Computed values

titanium trisulphide (TiS₃) (P2₁/m) | revPBE | lattice parameter a 5.113 Å | unit cell dimension b 3.444 Å | c-axis length 11.344 Å | unit-cell angle β 90.36 ° [measured: a = 4.973, b = 3.405, c = 8.815 Å (powder XRD at room temperature, on the paper's own axes)]
barium copper sulfide fluoride (BaCuSF) (P4/nmm) | HSE06+D3 | volume 18.2 Å^3/atom
cadmium thiochromite thiospinel | HSEsol | E_form -1.03 eV per atom
Tl₂Cu₂SnS₄ (thallium copper tin sulfide) (Ibam) | r2SCAN | energy of cohesion 3.42 eV per atom
ClMoNa₃O₄ (P4/nmm), based on the r2SCAN crystal structure | evGW0 | theoretical bandgap 8.04 eV
sylvanite AgAuTe₄ | rev-vdW-DF2 | theoretical bandgap 0.00 eV [measured: band gap = 0 eV (metallic, no gap)]
ZB indium monoarsenide, geometry from r2SCAN plus rVV10 nonlocal correlation | HLE17 | theoretical bandgap 0.00 eV [measured: band gap = 0.36 eV (zinc blende)]
B2 YAu (Pm-3m) | r2SCAN+D3 | lattice parameter a 3.565 Å [measured: a = 3.559 Å (CsCl type, 298 K)]
Cs2CuNbSe4 (Fddd), on the r2SCAN+rVV10 structure | mTASK | theoretical bandgap 2.33 eV
3C-SiC (F-43m) | PBE | elastic stiffness constant C33 383 GPa | elastic stiffness constant C44 239 GPa | elastic stiffness constant C66 239 GPa [measured: C44 = 256 GPa (zinc blende (3C, beta), quoted earlier experiment)]
rutile nickelous fluoride | r2SCAN+rVV10 | m_spin(Ni) 1.70 μ_B [measured: ordered moment = 1.99 μB (rutile, powder, for Ni, neutron diffraction)]
CdSiP2 (I-42d) | revPBE | volume 22.1 Å^3/atom
geikielite (magnesium titanium trioxide), geometry from r2SCAN plus rVV10 nonlocal correlation | r2SCAN (remark: of the electrons alone, at long wavelengths) | refractive index 2.09 | birefringence 0.271 [measured: refractive index = 2.19 (geikielite (hexagonal), mean index)]
zinc-blende beryllium monosulfide (F4̄3m) | optB86b-vdW | E_form -1.17 eV per atom [measured: formation enthalpy = -233 kJ/mol (298 K, thermochemical tables)]
C15 TaCo2 (Fd-3m) | AM05 | volume 12.2 Å^3/atom [measured: volume = 12.59 Å³/atom (diffraction)]
gadolinium ferroborate (GdFe₃(BO₃)₄) (R32), geometry: r2SCAN+U | HISS | theoretical bandgap 4.79 eV
DyNiSb (F-43m), on the r2SCAN structure | PBEsol-1/2 (remark: 4f levels left out) | theoretical bandgap 0.59 eV [measured: band gap = 0.13 eV (quoted experiment)]
Zr2Co (I4/mcm) | PBEsol | volume 17.7 Å^3/atom [measured: volume = 18.62 Å³/atom (diffraction)]
CsSnI3 (Pnma) | r2SCAN (remark: it relaxed far from the starting structure) | theoretical bandgap 0.88 eV
K2Si2O5 (Cc) | r2SCAN0 | lattice parameter a 16.415 Å | unit cell dimension b 11.213 Å | c-axis length 9.926 Å | unit-cell angle β 116.30 °
BaY2ZnO5 (Pnma), on the r2SCAN+D4 structure | r2SCAN | high-frequency dielectric constant 4.20
BaMn2As2 (I4/mmm) | PBE+U | sound velocity, longitudinal 3.73 km s⁻¹ | shear-wave speed 2.06 km s⁻¹ | characteristic Debye temperature Θ 229 K [measured: Debye temperature = 246 K (tetragonal ThCr2Si2-type, calorimetric, low-temperature heat capacity)]
barium zinc oxysulfide (BaZnOS) (Cmcm) | vdW-DF-cx | E_form -1.93 eV per atom
rock-salt EuTe (Fm-3m) | B3LYP | νTO(Γ) 91.6 1/cm [measured: zone-centre TO phonon = 102.3 cm⁻¹ (IR measurements)]